First-principles data

Task: estimate the rev-vdW-DF2 result for SrGeO3 in Pm-3m.
Answer: bulk modulus 171 GPa
In the lab, SrGeO3 (Pm-3m) shows a bulk modulus of 203 GPa (powder, synchrotron X-ray diffraction at 22-55 GPa).

Task: estimate the LDA result for powellite (CaMoO₄).
Answer: isotropic shear modulus 38.1 GPa, isotropic Young's modulus 101 GPa, isotropic Poisson's ratio 0.323, elastic constant C11 166 GPa, elastic constant C12 81.2 GPa and elastic constant C13 55.6 GPa
In experiments on it, the shear modulus is 39.9 GPa (powellite, single crystal, 298 K, isotropic average), the Young's modulus is 103 GPa, the Poisson's ratio is 0.291 (293 K, Hill average from single-crystal elastic constants), the C11 is 144 GPa (powellite, single crystal, 298 K), the C12 is 64.8 GPa (single crystal, 293 K) and the C13 is 46.6 GPa (tetragonal, single crystal, 298 K).

Task: estimate the rev-vdW-DF2 result for orthorhombic ZnGeN₂ in #33.
Answer: volume 12 Å³ per atom
Measurements on ZnGeN2 (Pna21) find a volume of 11.40 Å³/atom (diffraction).

Task: estimate the LC-ωPBE result for triclinic CuWO₄ in #2 (on the r2SCAN structure).
Answer: theoretical least direct gap 8.70 eV

Task: estimate the vdW-DF-cx result for TlTaS3 in Pnma.
Answer: lattice constant a 9.124 Å, lattice constant b 3.476 Å and lattice constant c 14.172 Å
When it is measured, a = 9.228, b = 3.503, c = 14.209 Å (diffraction, on the paper's own axes).

Q: What does HSEsol give for tetragonal AgGaS₂?
A: The bulk modulus is 74 GPa.
As measured, AgGaS2 (I-42d) has a bulk modulus of 66.8 GPa.

Q: What does QSGW give for tetragonal BiOI in P4/nmm (on the r2SCAN+rVV10 structure)?
A: The theoretical least direct gap is 3.24 eV.
In the lab, BiOI (P4/nmm) shows a smallest direct gap of 1.94 eV (298 K, optical absorption).

Q: What does LAK give for tetragonal U₃Si (remark: in its own antiferromagnetic order)?
A: The net magnetic moment is 0.0 μB per atom.